GaAlPSb [P3m1] (+3.38% shear strain between [0001] and [11-20]) was studied in DFT-r2SCAN, where its mean distance to the nearest neighbour equals 2.449 Å, its shortest distance from Ga to its first shell of neighbours equals 2.465 Å and its longest distance from Ga to its first shell of neighbours equals 2.650 Å. Within DFT-PBEsol, BaF6Mo [R-3] (+2.25% shear deformation between [11-20] and [0001]) is found to have a mean distance to the nearest neighbour of 2.029 Å, a shortest distance from F to its first shell of neighbours of 1.955 Å and a longest distance from F to its first shell of neighbours of 1.959 Å. Within DFT-HSE06, HfRb4Se4 [I-42m] (lattice fixed to that of Rb4HfS4) is found to have a mean distance to the nearest neighbour of 2.856 Å and a mean distance from the Se site to its first shell of neighbours of 2.514 Å. Within DFT-PBEsol, TiMn2In [P4/mmm] (on the lattice of TiMn2Al) (remark: doubtful) is found to have a mean distance to the nearest neighbour of 2.549 Å and a mean distance from the In site to its 8 nearest neighbours of 2.549 Å. CoPtY2 [P4/mmm] (lattice fixed to that of Y2CoNi) was studied in DFT-r2SCAN, where its mean distance to the nearest neighbour equals 2.917 Å and its mean distance from the Pt site to its 8 nearest neighbours equals 2.949 Å. Within r²SCAN+D3(BJ), zirconium diselenide [R3m] (lattice fixed to that of MoSe2) is found to have a mean distance to the nearest neighbour of 2.612 Å and a mean distance from the Zr site to its 6 nearest neighbours of 2.614 Å. CaLaY2Te4 [P2/m] (+1.6% uniaxial strain along [001], other dimensions held) was studied in DFT-r2SCAN, where its mean distance to the nearest neighbour equals 3.127 Å, its shortest distance from Y to its first shell of neighbours equals 3.085 Å and its longest distance from Y to its first shell of neighbours equals 3.165 Å. Within DFT-r2SCAN, Sc4As3S [Cmmm] (on the lattice of Sc4P3S) is found to have a mean distance to the nearest neighbour of 2.641 Å and a mean distance from the As site to its 6 nearest neighbours of 2.648 Å. Within DFT-r2SCAN, B5PAs3Sb [R3m] (+1% biaxial strain in the (0001) plane, other dimensions held) is found to have a mean distance to the nearest neighbour of 2.062 Å, a shortest distance from P to its first shell of neighbours of 1.956 Å and a longest distance from P to its first shell of neighbours of 2.087 Å. Within DFT-PBEsol, 2H-copper gallium oxide (+2% [0001] uniaxial strain, lateral dimensions fixed) is found to have a mean distance to the nearest neighbour of 1.910 Å, a shortest distance from O to its first shell of neighbours of 1.877 Å and a longest distance from O to its first shell of neighbours of 2.006 Å. Within DFT-r2SCAN, zinc diphosphide [R3m] (under biaxial strain of +1% in the (11-20) plane, other dimensions fixed) is found to have a mean distance to the nearest neighbour of 2.434 Å, a shortest distance from Zn to its first shell of neighbours of 2.620 Å and a longest distance from Zn to its first shell of neighbours of 2.716 Å. aluminium monoxide [Imm2] (lattice fixed to that of GaO) was studied in DFT-HSE06, where its mean distance to the nearest neighbour equals 1.838 Å and its mean distance from the Al site to its 3 nearest neighbours equals 1.853 Å. CSbSc6 [R-3] (lattice fixed to that of Ti6CSb) was studied in DFT-r2SCAN, where its mean distance to the nearest neighbour equals 2.211 Å and its mean distance from the Sc site to its first shell of neighbours equals 2.113 Å. Within HSE06+D3, 3R-tungsten disulfide [R3m] (+1.5% [1-100] uniaxial strain, lateral dimensions fixed) is found to have a mean distance to the nearest neighbour of 2.393 Å, a shortest distance from S to its first shell of neighbours of 2.393 Å and a longest distance from S to its first shell of neighbours of 2.404 Å. Within DFT-PBEsol, Co2GeRu2Si [P4mm] (lattice fixed to that of Co2Ni2GeSi) is found to have a mean distance to the nearest neighbour of 2.259 Å and a mean distance from the Ru site to its 12 nearest neighbours of 2.478 Å. Measurements on N2SU2 (P-3m1) find a = 3.818, c = 6.61 Å (Ce2O2S type, neutron diffraction). N2SU2 [P-3m1] was studied in DFT-PBEsol, where its mean distance to the nearest neighbour equals 2.340 Å, its lattice constant a equals 3.741 Å, its lattice constant c equals 6.376 Å and its mean distance from the S site to its 6 nearest neighbours equals 2.796 Å. Within DFT-r2SCAN, ordered Sn0.625Si0.375 [P-4m2] (+1.12% shear deformation between [110] and [001]) is found to have a mean distance to the nearest neighbour of 2.621 Å, a shortest distance from Sn to its first shell of neighbours of 2.615 Å and a longest distance from Sn to its first shell of neighbours of 2.786 Å. Within DFT-HSE06, geikielite (magnesium titanate) [R-3] (-4.5% [0001] uniaxial strain, lateral dimensions fixed) is found to have a mean distance to the nearest neighbour of 1.886 Å, a shortest distance from Ti to its first shell of neighbours of 1.855 Å and a longest distance from Ti to its first shell of neighbours of 2.057 Å. Within DFT-PBEsol, BYNO [Fm-3m] (+1% [111] uniaxial strain, lateral dimensions fixed) is found to have a mean distance to the nearest neighbour of 2.212 Å, a shortest distance from O to its first shell of neighbours of 1.992 Å and a longest distance from O to its first shell of neighbours of 2.225 Å. AtCl3Si [Pmn21] (lattice fixed to that of SiBr3At) was studied in HSE06+D3, where its mean distance to the nearest neighbour equals 2.124 Å and its mean distance from the Cl site to its first shell of neighbours equals 2.030 Å. Within r²SCAN+rVV10, S7SeSn2V2 [P3m1] (lattice fixed to that of Nb2Sn2S7Se) is found to have a mean distance to the nearest neighbour of 2.490 Å and a mean distance from the V site to its 6 nearest neighbours of 2.455 Å. CuGa4Rh5 [P4/mmm] (lattice fixed to that of Co5CuGa4) was studied in DFT-PBEsol, where its mean distance to the nearest neighbour equals 2.440 Å and its mean distance from the Rh site to its first shell of neighbours equals 2.550 Å. Within DFT-PBEsol, BaGe2PdRu [I-4m2] (lattice fixed to that of CaPdRuGe2) is found to have a mean distance to the nearest neighbour of 2.582 Å and a mean distance from the Ba site to its 16 nearest neighbours of 3.273 Å. When HfTe2 (P-3m1) is measured, a = 3.951, c = 6.658 Å. 1T-hafnium ditelluride was studied in r²SCAN+D3(BJ), where its mean distance to the nearest neighbour equals 2.878 Å, its lattice constant a equals 3.968 Å, its lattice constant c equals 6.755 Å and its mean distance from the Te site to its 3 nearest neighbours equals 2.878 Å. Within DFT-r2SCAN, Cr2RhTa3 [P4/mmm] (lattice fixed to that of Ta3Mo2Rh) is found to have a mean distance to the nearest neighbour of 2.739 Å and a mean distance from the Cr site to its 14 nearest neighbours of 2.944 Å. Within DFT-r2SCAN, BiO2 [C2/c] (+3% biaxial strain in the (001) plane, other dimensions held) is found to have a mean distance to the nearest neighbour of 2.134 Å, a shortest distance from Bi to its first shell of neighbours of 2.117 Å and a longest distance from Bi to its first shell of neighbours of 2.332 Å. Within r²SCAN+D3(BJ), S3Se3VW2 [Cm] (under biaxial strain of +3% in the (100) plane, other dimensions fixed) is found to have a mean distance to the nearest neighbour of 2.432 Å, a shortest distance from W to its first shell of neighbours of 2.378 Å and a longest distance from W to its first shell of neighbours of 2.543 Å. Co4Ga2NiRu [R-3m] (lattice fixed to that of RuCo4NiAl2) was studied in DFT-r2SCAN, where its mean distance to the nearest neighbour equals 2.442 Å and its mean distance from the Ga site to its 14 nearest neighbours equals 2.647 Å. lutetium sulfide [R-3m] (lattice fixed to that of Sc2S3) was studied in HSE06+D3, where its mean distance to the nearest neighbour equals 2.573 Å and its mean distance from the Lu site to its 6 nearest neighbours equals 2.653 Å. LiAg2PSe4 [I-4] (on the lattice of LiAg2SbSe4) was studied in DFT-r2SCAN, where its mean distance to the nearest neighbour equals 2.427 Å and its mean distance from the P site to its 4 nearest neighbours equals 2.252 Å. Within DFT-HSE06, Al3GaMg2O8 [R3m] (under biaxial strain of +2.4% in the (10-10) plane, other dimensions fixed) is found to have a mean distance to the nearest neighbour of 1.908 Å, a shortest distance from Mg to its first shell of neighbours of 1.943 Å and a longest distance from Mg to its first shell of neighbours of 2.080 Å. Within DFT-PBEsol, SZO [R3c] (lattice fixed to that of SrTiO3) is found to have a mean distance to the nearest neighbour of 2.051 Å and a mean distance from the Zr site to its 6 nearest neighbours of 1.997 Å.